DFT results

r2SCANh gives antifluorite Ca2Sn a volume of 35.8 Å³ per atom. r2SCAN meta-GGA gives FeAu(CN)2 (space group R3m, no. 160) a volume of 14.0 Å³ per atom. r2SCAN+rVV10 gives Cs2CuInCl6 (space group I4/mmm) a volume of 26.3 Å³ per atom. HSE06 hybrid DFT gives BaSr2HfB2O8 (space group P-3m1, no. 164) a volume of 12.3 Å³ per atom. HSE06 hybrid DFT gives Rb2AgFeF6 (space group Fm-3m, no. 225) a volume of 16.8 Å³ per atom. In the lab, Na3YCl6 (P21/c) shows a volume of 25.23 Å³/atom (293 K, diffraction). r2SCAN+rVV10 gives Na3YCl6 (space group Fm-3m, no. 225) a volume of 28.5 Å³ per atom. In experiments on HfO2 (Fm-3m), the volume is 11.15 Å³/atom (diffraction). HSE06 hybrid DFT gives cubic HfO2 a volume of 10.8 Å³ per atom. r2SCAN meta-GGA gives Mg2NiRh4PtB2 (space group P4/mbm, no. 127) a volume of 12.7 Å³ per atom. In experiments on Li2S (Fm-3m), the volume is 15.62 Å³/atom (diffraction). HSE06 hybrid DFT predicts that Li2S (space group P4/nmm, no. 129) has a volume of 14.5 Å³ per atom. r2SCAN meta-GGA gives Sr4ZnTiOs2O12 (space group P-1) a volume of 12.2 Å³ per atom. In experiments on CsCuCl3 (P6122), the volume is 26.94 Å³/atom (diffraction). r2SCAN+rVV10 gives CsCuCl3 (space group P-1) a volume of 38.0 Å³ per atom. Measurements on Ni2B (I4/mcm) find a volume of 8.82 Å³/atom (diffraction). r2SCAN meta-GGA predicts that Ni2B (space group I4/mcm, no. 140) has a volume of 8.5 Å³ per atom. r2SCAN meta-GGA predicts that ZrPtAl (space group P-62c) has a volume of 17.7 Å³ per atom. r2SCAN meta-GGA predicts that Ti2MoSi6 (space group Fddd, no. 70) has a volume of 13.7 Å³ per atom. r2SCAN+rVV10 gives ordered BiI0.5Cl0.5 (space group C2/m, no. 12) a volume of 35.3 Å³ per atom. r2SCAN+D3 predicts that RbCH4(HF2) (space group Imm2) has a volume of 11.4 Å³ per atom. In the lab, LiClO4·3H2O (P63mc) shows a volume of 9.38 Å³/atom (diffraction). r2SCAN+rVV10 gives LiClO4·3H2O (space group P6_3mc, no. 186) a volume of 8.7 Å³ per atom. r2SCAN meta-GGA predicts that AlSbOF4 (space group P2_1, no. 4) has a volume of 13.7 Å³ per atom. DFT (PBE) predicts that LiBe2BO4 (space group Pc, no. 7) has a volume of 7.2 Å³ per atom. In experiments on K2SeBr6 (Fm-3m), the volume is 30.91 Å³/atom (diffraction). DFT (PBE) predicts that cubic K2SeBr6 (space group Fm-3m, no. 225) has a volume of 34.0 Å³ per atom. HSE06 hybrid DFT gives Ba2LuNbO6 (space group Fm-3m, no. 225) a volume of 14.7 Å³ per atom. r2SCAN meta-GGA gives SrZrSiO5 (space group C2/c, no. 15) a volume of 13.5 Å³ per atom. In experiments on HgNO3 (P21), the volume is 15.12 Å³/atom (diffraction). r2SCAN+rVV10 predicts that HgNO3 (space group C2/m, no. 12) has a volume of 15.2 Å³ per atom. r2SCAN+rVV10 predicts that GdSI (space group Pmmn, no. 59) has a volume of 34.9 Å³ per atom.